Calculated properties

| formula | symmetry | case | observed | method | remark | result |
|---|---|---|---|---|---|---|
| FrAgO2 | Cmcm | - | - | PBEsol+U | - | relative permittivity ε_r (electronic contribution, averaged over directions) 4.148; directionally averaged long-wavelength refractive index 2.037 |
| KLiO | F-43m, #216 | - | - | DFT (PBEsol) | without LO-TO splitting | highest phonon wavenumber at q = 0 (without LO–TO splitting) 310 cm⁻¹ |
| ordered La3PSe1.5S0.5 | C2, #5 | - | - | PET-OMat-S (machine-learned potential) | - | min. optical phonon freq. at Γ (imag. as negative) 76.35 cm⁻¹ |
| Al3P2As | C222, #21 | 3 GPa | - | rSCAN | - | theoretical direct gap E_g,dir 1.772 eV |
| hexagonal YSi2 | - | uniaxial [1-100] strain of +1.2% | - | DFT (r2SCAN) | - | min. optical phonon freq. at Γ (imag. as negative) 127.3 cm⁻¹ |
| Zr6HfAl | P-6m2, #187 | - | - | DFT (PBEsol) | - | E_f -0.1 eV atom⁻¹ |
| HfZrN2O | I4mm | +1.5% uniaxial strain along [110] | - | DFT-LDA | - | volume per atom 17 Å3/atom |
| Ga2BAlN3Sb | Pm | on the lattice of Ga2BAlN3As | - | BLYP | - | density of states within about 0.2 eV of the Fermi energy 0.072 states/eV per atom |
| AgBaIrH6 | F-43m | on the lattice of NaBaIrH6 | - | DFT (PBEsol) | without LO-TO splitting | highest phonon wavenumber at q = 0 (without LO–TO splitting) 1991 cm⁻¹ |
| LaCuSi | P63/mmc | -4.5% uniaxial strain along [11-20], other dimensions held | - | DFT (r2SCAN) | - | mean NN distance 2.623 Å; shortest La nearest-neighbour distance 3.139 Å; longest La bond length in the first coordination shell 3.233 Å |
| CsKAuP | P2_1/m, #11 | 2 GPa | - | DFT (PBEsol) | without LO-TO splitting | highest phonon wavenumber at q = 0 (without LO–TO splitting) 327 cm⁻¹ |
| LaZn3Ga | I4mm, #107 | - | - | DFT (r2SCAN) | - | bulk resistivity × MFP, c direction 13.14 10⁻¹⁶ Ω m² |
| FeAlF5 | Immm | - | a = 3.557, b = 6.203, c = 7.429 Å (diffraction, on the paper's own axes) | hybrid DFT (HSE06) | - | lattice parameter along the a axis 3.572 Å; unit cell dimension b 6.250 Å; unit-cell parameter c 7.471 Å; mass per unit volume 3.541 g/cm³; mean NN distance 1.819 Å |
| CoNiGe4 | R-3m, #166 | 7.5 GPa | - | DFT (r2SCAN) | - | ΔV/V_0 -4.941 % |
| ZnSnF6 | R-3 | -1.5% biaxial strain in the (0001) plane | - | DFT (PBEsol) | - | min. optical phonon freq. at Γ (imag. as negative) 113.0 cm⁻¹; relative permittivity ε_r (electronic contribution, averaged over directions) 2.423; directionally averaged long-wavelength refractive index 1.557; optical birefringence (extraordinary minus ordinary) 0.018 |
| BeHg4S4Te | R3m | - | - | r2SCAN+D4 | - | E_f -0.3 eV atom⁻¹ |
| CaTe | P6_3/mmc, #194 | - | - | DFT (r2SCAN) | without LO-TO splitting | highest phonon wavenumber at q = 0 (without LO–TO splitting) 251 cm⁻¹ |
| SrMgPdGe2 | I-4m2, #119 | +4.5% [100]/[001] shear strain | - | DFT (PBEsol) | - | density of states within about 0.2 eV of the Fermi energy 0.331 states/eV per atom; E_strained − E_unstrained 6.424 meV/atom; τ 2.249 GPa |
| Zn6In2N | Fm-3m, #225 | - | - | DFT (r2SCAN) | doubtful: the k-mesh, or the interpolation on it, may be too coarse | density of states within about 0.2 eV of the Fermi energy 0.227 states/eV per atom |
| MgCu2SnSe3Te | Cm, #8 | - | - | r2SCAN+SOC | - | E_f -0.5 eV atom⁻¹ |
| rutile GeO2 | - | +4.5% [001]/[110] shear strain | unstrained GeO2 (rutile, P42/mnm): band gap = 4.68 eV | hybrid DFT (HSE06) | - | theoretical direct gap E_g,dir 3.803 eV; E_strained − E_unstrained 9.282 meV/atom; τ 7.130 GPa |
| CdBe3Te4 | Pmm2, #25 | - | - | DFT (r2SCAN) | - | average electron effective mass 0.46 mₑ |
| TaMo | Amm2, #38 | - | - | r2SCAN+rVV10+SOC | - | density of states within about 0.2 eV of the Fermi energy 0.773 states/eV per atom |
| La4SnSe2S | I4/mmm, #139 | - | - | DFT-LDA | doubtful: it includes the strain energy of another functional's geometry | E_f -1.8 eV atom⁻¹ |